Formula	Space group	Case	Functional	Remark	Average volume per atom [Å³ per atom]	measured
In3AsSb2	P-3m1, no. 164	P-3m1 chemical order, 33% hetero-pairs	DFT (r2SCAN)	-	26.5	-
Hf2Si	I4/mcm	-	DFT (r2SCAN)	-	18.5	-
Zr2Ti2MoC4	Cm, no. 8	-4.5% (001) biaxial strain	DFT (r2SCAN)	-	11.7	-
Zr6ZnSb2	P-62m, no. 189	-	DFT (r2SCAN)	-	22.0	-
MgSiO3 post-perovskite	-	-1.2% [100] uniaxial strain	CHGNet 0.3.0 (machine-learned potential)	-	8.3	unstrained MgSiO3 (Pbca): volume 10.42 Å³/atom (diffraction)
Ta3VC4	Pm-3m, no. 221	+0.8% [001] uniaxial strain	PET-OMat-S (machine-learned potential)	-	10.9	-
CaCu2O3	Pmmn, no. 59	-1% (001) biaxial strain	hybrid DFT (HSE06)	-	12.3	-
ZrPtAu7	Imm2, no. 44	-	hybrid DFT (HSE06)	-	17.7	-
SrIr4P3	P4/mmm	-	PET-OMat-S (machine-learned potential)	-	17.3	-
C48H20Cl4	P-1, no. 2	at a pressure of 4 GPa	r²SCAN+D3(BJ)	-	8.7	C48H20Cl4 (P-1) at ambient pressure: volume 10.75 Å³/atom (200 K, diffraction)
Ag2CuAl2	I4/mmm, no. 139	-	DFT (r2SCAN)	-	15.5	-
Pd5SnP	P4/mmm	-	DFT (r2SCAN)	-	15.6	-
In4BP2As3	R3m, no. 160	-	DFT-PBEsol	-	24.2	-
Ba2MnO3	P-3m1	at 4 GPa	PET-OMat-S (machine-learned potential)	-	17.2	Ba2MnO3 (Cc) at ambient pressure: volume 17.88 Å³/atom (diffraction)
B2 MnPd	Pm-3m, no. 221	-3% (111) biaxial strain	SevenNet-l3i5 (machine-learned potential)	not the ground state	14.8	unstrained MnPd (Pm-3m): volume 15.63 Å³/atom (diffraction)
CH4N2Te	Pnma, no. 62	-	r²SCAN+D3(BJ)-ATM+SOC	-	13.7	-
ordered Cd0.2Hg0.6Zn0.2Te	R3m, no. 160	-	DFT (r2SCAN)	-	34.1	-
CaPd4O8	R-3m, no. 166	+1.5% (0001) biaxial strain	DFT (LDA)	-	13.5	-
Cu2ZnSiO2Se2	Fmm2, no. 42	at a pressure of 8 GPa	DFT-PBEsol	-	14.2	-
ordered SnS0.4Se0.2Te0.4	I4mm, no. 107	-	DFT (LDA)	-	27.3	-
AgGaSe2O8	C2/m, no. 12	+2.4% [001] uniaxial strain	DFT (r2SCAN)	-	13.6	-
AlGa2N3	P-3m1	-	r²SCAN+D3(BJ)	-	15.4	-
Fe3CoPt2	C2/m, no. 12	-	DFT (r2SCAN)	-	13.2	-
Sc7Ni2Te2	Imm2, no. 44	+1.5% [100] uniaxial strain	hybrid DFT (HSE06)	-	21.7	-
hcp Rh	P63/mmc, no. 194	-	MACE-MPA-0 (machine-learned potential)	-	14.1	Rh (Fm-3m): volume 13.75 Å³/atom (diffraction)
C4H12F4O2Se2Sn2	P-1	-	rVV10	-	11.9	-
Pt5Si3	Pbam	-	r²SCAN+SOC	-	15.1	-
C6Al2Cl10N2Te4	P-1, no. 2	-	rVV10	-	24.6	-
Ag2CdSiSe2Te2	Cm, no. 8	-	DFT-PBEsol	-	27.6	-
ordered Co2VSi1.5Ge0.5	Amm2, no. 38	-	DFT (r2SCAN)	-	12.9	-
C20H10N4O2	P-1	at 1 GPa	r²SCAN+D3(BJ)	-	9.3	C20H10N4O2 (P-1) at ambient pressure: volume 10.30 Å³/atom (296 K, diffraction)
TaP	Cmcm, no. 63	-1% (001) biaxial strain	SevenNet-0 (machine-learned potential)	doubtful: it relaxed to a cell whose proportions differ from the given one's by over 8%	15.2	-